Calculated properties

Within DFT (r2SCAN), tin-site antimony (Sb_Sn) (site 2 of 3) in MgLa2Sn8 (space group Cmmm, no. 65) (1 of 24 replaced) is found to have an energy of substitution of -0.2 eV.

In substituting for Nb (3-fold site) in Ba5Nb4O15 (space group P-3m1) (1 in 4) was studied in DFT (PBEsol), where its calculated maximum gap around the Fermi energy equals 1.970 eV and its calculated energy of the lowest unoccupied state relative to the highest occupied state equals 0.000 eV. Measurements on undoped Ba5Nb4O15 (P-3m1) find a band gap of 3.59 eV (powder, UV-vis diffuse reflectance).

Within hybrid DFT (HSE06), W2ReMoSn2 (space group Cmcm, no. 63) is found to have a calculated E_gap of 0.0 eV.

Within DFT (LDA), Y2Rh3Cu (space group R-3m) (remark: doubtful: it includes the strain energy of another functional's geometry) is found to have an E_form of -0.6 eV/atom.

Within DFT (PBEsol), tungsten-site hafnium (Hf_W) in Fe2W (space group P63/mmc, no. 194) (Hf doping level: 8.33%) (remark: doubtful: the average over energy may be far from the value at the Fermi level itself, and can even change the other way) is found to have a density of electronic states g(E) within roughly 0.4 eV on either side of the Fermi level of 1.198 states/eV per atom and a spin polarization near the Fermi level of 6.05 %.

Niobium-site platinum (Pt_Nb) (next to 2 Au and 12 Nb) in Nb3Au2 (space group I4/mmm, no. 139) (1 of 15 replaced) was studied in DFT (r2SCAN), where its a equals 3.381 Å, its lattice constant c equals 15.34 Å, its ⟨d⟩ from the doped site to its 14 NNs equals 3.028 Å and its relative change in mean atomic volume equals -0.868 %.

the Ta3Pd (100) surface (space group Cmmm, no. 65) (3.4 Å thick) was studied in PET-OMat-S (machine-learned potential), where its specific surface energy equals 2.4 J m⁻².

Within HISS+SOC, the InGaNAs (110) surface (space group Pmc21, no. 26) (13.2 Å thick) is found to have an electron affinity χ of 4.4 eV.